Pt4AgPdPb2 intermetallic in No. 12 (in the unit cell of Pt4AgPdGe2) was studied in HSE12s+SOC, where its electronic density of states near the Fermi level (within about 0.2 eV) equals 0.262 states/eV per atom.

LuAu2 in P6/mmm was studied in DFT-r2SCAN, where its electronic density of states near the Fermi level (within about 0.2 eV) equals 0.574 states/eV per atom and its Fermi-surface average of vF equals 6.169 10⁵ m/s.

Cr4Al in I4/m was studied in DFT-r2SCAN, where its electronic density of states near the Fermi level (within about 0.2 eV) equals 0.605 states/eV per atom, its Hill shear modulus equals 132.8 GPa, its VRH Young's modulus equals 335.2 GPa, its C11 equals 410.2 GPa, its C12 equals 141.8 GPa and its C13 equals 145.6 GPa.

Within DFT-PBEsol, Y3Ir intermetallic in No. 63 (at 8 GPa) is found to have an electronic density of states near the Fermi level (within about 0.2 eV) of 1.060 states/eV per atom.

CaIr2In7 intermetallic in No. 139 was studied in rev-vdW-DF2, where its electronic density of states near the Fermi level (within about 0.2 eV) equals 0.557 states/eV per atom.

Within HSE03, thulium manganese germanide (TmMn2Ge2) in No. 139 is found to have an electronic density of states near the Fermi level (within about 0.2 eV) of 0.407 states/eV per atom, a degree of spin polarisation around EF of -30.43 % and a maximum spin magnetic moment on a single atom of 3.579 μ_B. As measured, it has an ordered moment of 6.63 μB (polycrystal, for Tm, 2 K, neutron powder diffraction).

ZrCu4Mg in F-43m was studied in SCAN, where its electronic density of states near the Fermi level (within about 0.2 eV) equals 0.385 states/eV per atom.

In2Al2NAs3 in Pmm2 (on the lattice of In2Al2NP3) was studied in DFT-PBEsol, where its electronic density of states near the Fermi level (within about 0.2 eV) equals 0.033 states/eV per atom.

Ru6CoAu intermetallic in No. 200 was studied in DFT (LDA), where its electronic density of states near the Fermi level (within about 0.2 eV) equals 1.568 states/eV per atom and its maximum spin magnetic moment on a single atom equals 0.000 μ_B.

Within DFT-PBEsol, MoPd7 in I4/mmm (-1.5% biaxial strain in the (100) plane) is found to have an electronic density of states near the Fermi level (within about 0.2 eV) of 0.910 states/eV per atom, a strain energy of 5.759 meV per atom and an avg. in-plane stress (+ = tension) of -4.321 GPa.

AuHg4 intermetallic in No. 139 (in the unit cell of AuAg4) was studied in vdW-DF3-opt2, where its electronic density of states near the Fermi level (within about 0.2 eV) equals 0.331 states/eV per atom.

VNi2Al in P4/mmm (+2% biaxial strain in the (001) plane, other dimensions held) was studied in r2SCAN+rVV10, where its electronic density of states near the Fermi level (within about 0.2 eV) equals 0.931 states/eV per atom, its Fermi-surface average of vF equals 3.223 10⁵ m/s, its strain energy equals 11.52 meV per atom and its avg. in-plane stress (+ = tension) equals 7.685 GPa.

Within r2SCAN+rVV10, Ca2NiLi3Ga4 intermetallic in No. 115 is found to have an electronic density of states near the Fermi level (within about 0.2 eV) of 0.515 states/eV per atom.

Pt2Al3 intermetallic in No. 164 (-2% strain applied along the [11-20] axis) was studied in LAK, where its electronic density of states near the Fermi level (within about 0.2 eV) equals 0.161 states/eV per atom.

MgSc3Au2 intermetallic in No. 123 was studied in DFT-PBEsol, where its electronic density of states near the Fermi level (within about 0.2 eV) equals 0.951 states/eV per atom.

Ba2CuP2 in Cmc21 was studied in MS-B86bl, where its electronic density of states near the Fermi level (within about 0.2 eV) equals 0.583 states/eV per atom.

Within DFT (LDA), Co in Fm-3m is found to have an electronic density of states near the Fermi level (within about 0.2 eV) of 1.196 states/eV per atom, a Fermi-surface average of vF of 3.614 10⁵ m/s, a degree of spin polarisation around EF of -67.69 % and a maximum spin magnetic moment on a single atom of 1.626 μ_B. Experimentally, Co (cubic close-packed (fcc), nanocrystalline, Fm-3m) has an ordered moment of 1.8 μB (film, 21.6 nm, for Co, 300 K, SQUID magnetometry).

Within DFT-r2SCAN, NaMg2Zn2Bi3 intermetallic in No. 166 is found to have an electronic density of states near the Fermi level (within about 0.2 eV) of 0.019 states/eV per atom.

Within DFT-PBEsol, neodymium iron iridium oxide (Nd2FeIrO6) in No. 123 is found to have an electronic density of states near the Fermi level (within about 0.2 eV) of 1.872 states/eV per atom, a degree of spin polarisation around EF of 59.16 % and a maximum spin magnetic moment on a single atom of 3.096 μ_B.

Within DFT-PBEsol, barium copper oxide (Ba2Cu3O5) in No. 71 is found to have an electronic density of states near the Fermi level (within about 0.2 eV) of 0.328 states/eV per atom.

CsCl-type lanthanum monoantimonide in No. 221 was studied in MS0, where its electronic density of states near the Fermi level (within about 0.2 eV) equals 0.640 states/eV per atom and its Fermi-surface average of vF equals 3.833 10⁵ m/s.

scandium gallium silicide (Sc6GaSi) in No. 187 was studied in TM, where its electronic density of states near the Fermi level (within about 0.2 eV) equals 1.553 states/eV per atom.

strontium rhodium phosphide (Sr4Rh3P) in No. 25 was studied in DFT-HSE06, where its electronic density of states near the Fermi level (within about 0.2 eV) equals 0.316 states/eV per atom.

Sc5Pt4Sn intermetallic in No. 123 (ε = +2.4% along [100], all other strain components zero) was studied in vdW-DF-cx, where its electronic density of states near the Fermi level (within about 0.2 eV) equals 0.649 states/eV per atom.

HfMnCoRh intermetallic in No. 216 (+0.5% strain applied along the [001] axis) was studied in rMS-RPBEl, where its electronic density of states near the Fermi level (within about 0.2 eV) equals 0.382 states/eV per atom, its Fermi-surface average of vF equals 4.167 10⁵ m/s, its degree of spin polarisation around EF equals 61.10 % and its maximum spin magnetic moment on a single atom equals 3.816 μ_B.

manganese aluminum in No. 221 ((001) in-plane biaxial strain of +2.4%, no out-of-plane cell relaxation) was studied in MS1, where its electronic density of states near the Fermi level (within about 0.2 eV) equals 0.571 states/eV per atom, its Fermi-surface average of vF equals 5.083 10⁵ m/s, its degree of spin polarisation around EF equals -21.91 %, its maximum spin magnetic moment on a single atom equals 3.036 μ_B, its strain energy equals 5.492 meV per atom and its avg. in-plane stress (+ = tension) equals -2.776 GPa. Experiment gives unstrained MnAl (τ, P4/mmm) an ordered moment of 1.94 μB (for Mn).

Ti3S4Te2 in No. 164 was studied in r2SCAN+D3(BJ), where its electronic density of states near the Fermi level (within about 0.2 eV) equals 0.348 states/eV per atom.

FeSn4 intermetallic in No. 124 ((001) in-plane biaxial strain of +1.5%, no out-of-plane cell relaxation) was studied in DFT-PBEsol (remark: doubtful), where its electronic density of states near the Fermi level (within about 0.2 eV) equals 0.465 states/eV per atom.

Within DFT (LDA), TiSi4C4Sn in No. 8 is found to have an electronic density of states near the Fermi level (within about 0.2 eV) of 0.305 states/eV per atom.

lithium oxide (LiO8) in No. 8 was studied in LAK, where its electronic density of states near the Fermi level (within about 0.2 eV) equals 0.268 states/eV per atom.

Within DFT-PBEsol, vanadium aluminum nitride (V3AlN) in No. 63 is found to have an electronic density of states near the Fermi level (within about 0.2 eV) of 0.847 states/eV per atom.

indium gold arsenide (InAuAs2) in No. 12 ((001) in-plane biaxial strain of +1.6%, no out-of-plane cell relaxation) was studied in vdW-DF2, where its electronic density of states near the Fermi level (within about 0.2 eV) equals 0.251 states/eV per atom and its Fermi-surface average of vF equals 8.205 10⁵ m/s.